DFT results

formula, space group, system, theory, remark, result, experiment
PdS2 (palladium disulfide), "P-3m1, no. 164", under 3 GPa pressure, DFT (r2SCAN), -, mean density of states in a window of roughly ±0.2 eV centred on EF 0.296 states/eV per atom, -
AuMnSb, "F-43m, no. 216", lattice fixed to that of MnPtSb, DFT-PBE, -, average nearest-neighbour interatomic distance 2.697 angstrom; average nearest-neighbor distance at the 8-coordinate Au site 2.697 angstrom, -
Al2Zr5C3, "R-3m, no. 166", uniaxial [11-20] strain of -3%, optB88-vdW, -, mean density of states in a window of roughly ±0.2 eV centred on EF 0.318 states/eV per atom, -
ordered Zn0.5Cd0.5O, "P4/mmm, no. 123", -, rSCAN, -, volume per atom 11.7 A^3/atom, -
Ti2GeO6, "C222, no. 21", -, PBE+U, doubtful, harmonic mean of the directional hole effective masses 2.401 m₀, -
cubic strontium titanium oxide, -, -, DFT (r2SCAN), -, G_VRH 122.0 GPa; E_Hill 301.1 GPa; c11 351.2 GPa; c12 106.8 GPa; c44 122.0 GPa, "shear modulus = 117 GPa (perovskite, isotropic aggregate value), Young's modulus = 285 GPa, C11 = 318.1 GPa (cubic, single crystal), C12 = 100.64 GPa (cubic, single crystal, 298 K), C44 = 121.5 GPa (cubic, single crystal, 298 K, adiabatic)"
NbTa2Si6, "C222, no. 21", -, DFT-PBE, -, mean density of states in a window of roughly ±0.2 eV centred on EF 0.349 states/eV per atom, -
ordered Ta0.6Nb0.4C, "Cm, no. 8", uniaxial [001] strain of +1%, DFT-PBEsol, -, unit cell dimension a 12.53 angstrom; b-axis length 3.022 angstrom; c-axis length 6.024 angstrom; volumetric mass density 11.52 g/cm³; average nearest-neighbour interatomic distance 2.245 angstrom; shortest bond length from Ta to its first coordination sphere 2.236 angstrom, -
Al2GaAs3, "Cmcm, no. 63", -, PET-MAD-S 1.6 (machine-learned potential), -, volume per atom 22.1 A^3/atom, -
cobalt triphosphide skutterudite, -, -, DFT (LDA), -, theoretical VBM–CBM gap 0.00 eV, optical gap = 0.45 eV (at an unstated temperature)
Sn2ZnCdO6, "R3, no. 146", -, DFT (LDA), -, volume per atom 11.9 A^3/atom, -
CrMo3N4, "C2/m, no. 12", uniaxial [0001] strain of +0.5%, DFT-PBEsol, -, mean density of states in a window of roughly ±0.4 eV centred on EF 0.541 states/eV per atom; largest local spin magnetic moment μ_spin 0.951 Bohr magnetons; ΔE vs. the undeformed cell 0.437 meV per atom; axial stress under uniaxial loading (tensile positive) 3.214 GPa, -